First-principles data

At the SevenNet-l3i5+D3(BJ) (machine-learned potential) level, BeZnSeTe in R3m (remark: without LO-TO splitting) shows a highest phonon wavenumber at q = 0 (without LO–TO splitting) of 519 cm-1.
According to vdW-DF-cx, Sn4Ge7Pb in P3m1 (remark: doubtful: it includes the strain energy of another functional's geometry) has a formation energy per atom of 0.1 eV per atom.
According to evGW@r2SCAN, CaMoSe4 in I41/a has a computed band gap of 1.2 eV.
At the DFT-PBEsol level, Rb2PdAsP in P21/m (-1.2% isotropic strain within the (001) plane) (remark: without LO-TO splitting) shows a highest phonon wavenumber at q = 0 (without LO–TO splitting) of 401 cm-1.
In the lab, CaTiO3 (Pnma) shows a volume of 11.18 Å³/atom (298 K, diffraction). According to PET-MAD-S 1.6 (machine-learned potential), perovskite CaTiO3 in Pnma has a volume per atom of 11 Å³ per atom.
According to DFT (LDA), MgBeZn2S4 in R3m has a computed band gap of 2.7 eV.
According to DFT-r2SCAN, ZrMoGe4 in Cmmm (on the lattice of WMoGe4) has an average nearest-neighbor distance of 2.714 Å and an avg. NN distance at the Zr site (10 neighbors) of 2.718 Å.
At the DFT-r2SCAN level, LiBaAlSb2 in I-4m2 shows an average lattice thermal conductivity at room temperature of 1.897 W m⁻¹ K⁻¹, a κ_L perpendicular to c at room temperature of 2.185 W m⁻¹ K⁻¹, a c-axis lattice thermal conductivity at room temperature of 1.321 W m⁻¹ K⁻¹ and an orientation-averaged phonon thermal conductivity at room temperature for isotopically pure material of 1.926 W m⁻¹ K⁻¹.
At the DFT (LDA) level, TiTaSi in P4/nmm shows a computed band gap of 0.0 eV.
According to MEAM (force field), VNi in P21/m (+1.6% uniaxial deformation along [010]) (remark: without LO-TO splitting) has a highest phonon wavenumber at q = 0 (without LO–TO splitting) of 347 cm-1.
According to MS2, HfZrTi2Ge2Si6 in C2 (remark: doubtful: it includes the strain energy of another functional's geometry) has a formation energy per atom of -0.4 eV per atom.
At the PBEsol+U level, ordered In0.5Ga0.5VO4 in C2/m shows a m_e* of 2.92 mₑ.
According to DFT-PBEsol, Ti4Ta4CrMo in P-1 (-2.4% isotropic strain within the (001) plane) has a volume per atom of 16 Å³ per atom.
At the HSE06+D3(BJ) level, N2S3O in Cc (at 2 GPa) shows a computed smallest direct gap of 3.144 eV.
At the WC level, CaSnS2 in P4/nmm (P21/m before relaxation) shows a volume per atom of 23 Å³ per atom.
At the PET-MAD-S 1.6 (machine-learned potential) level, Hf4RhZn in P4/mmm shows a volume per atom of 19 Å³ per atom.
At the r2SCAN+D3(BJ)-ATM level, CaMgVI6 in P312 shows a computed band gap of 2.4 eV.
According to DFT-PBEsol, SrCu3SO3 in Pm has a D(E) averaged from about 0.4 eV below to about 0.4 eV above E_F of 0.288 states/eV per atom and a largest normal-mode wavenumber at the simulation cell's Brillouin-zone center of 561.4 cm-1.
According to PET-OMAD-S (machine-learned potential), CSi9 in Imm2 has a formation energy per atom of 0.1 eV per atom.
According to DFT-PBEsol, TiFe2Cr in P4/mmm has a wavenumber of the lowest-lying optical phonon at the Brillouin zone centre (negative if imaginary) of 181.1 cm-1.
According to WC, Zr5MoN6 in P-6m2 has a D(E) averaged from about 0.4 eV below to about 0.4 eV above E_F of 0.424 states/eV per atom.
At the DFT-r2SCAN level, Ti2AgCu in P4mm shows a wavenumber of the lowest-lying optical phonon at the Brillouin zone centre (negative if imaginary) of 150.2 cm-1.
According to WC, Ca3NSb in P63/mmc has a m_e* of 0.43 mₑ.
At the optB86b-vdW level, NbVIr2 in P4/mmm shows a D(E) averaged from about 0.2 eV below to about 0.2 eV above E_F of 0.882 states/eV per atom and an average Fermi velocity of 4.164 10⁵ m/s.
At the MACE-MPA-0 (machine-learned potential) level, SrNi2As2 in I4/mmm (-1.5% isotropic strain within the (100) plane) shows a strain-induced change in total energy of 3.606 meV/atom and an average in-plane stress (σ_xx + σ_yy)/2 (tensile > 0) of -2.232 GPa.
According to MACE-MPA-0 (machine-learned potential), BaZrAsPO8 in Cm has a largest normal-mode wavenumber at the simulation cell's Brillouin-zone center of 1077 cm-1.
At the DFT-r2SCAN level, ordered ZrSi0.5Ge0.5 in Pmn21 shows a crystallographic density D_x of 6.454 g/cc, an average nearest-neighbor distance of 2.647 Å, an a-axis length of 3.847 Å, a b-axis length of 7.064 Å, a lattice parameter c of 5.362 Å and an avg. distance from Si to its 9 NNs of 2.752 Å.
At the r2SCAN+D3(BJ) level, MgCdZn2S4 in I-42m (+0.75% uniaxial strain along [110]) shows an average high-frequency dielectric constant of 4.972 and a long-wavelength refractive index n_∞ averaged over polarisation directions of 2.230.
According to optPBE-vdW, RbGaAsH in P3m1 has a formation energy per atom of -0.4 eV per atom.
According to PET-OMat-S (machine-learned potential), Hf2Si in P63/mmc has a volume per atom of 19 Å³ per atom.
According to DFT-HSE06, RbScTe2 in P63/mmc has a computed band gap of 1.7 eV.
At the MACE-MPA-0 (machine-learned potential) level, Mg2S3O in P21 shows a volume per atom of 17 Å³ per atom.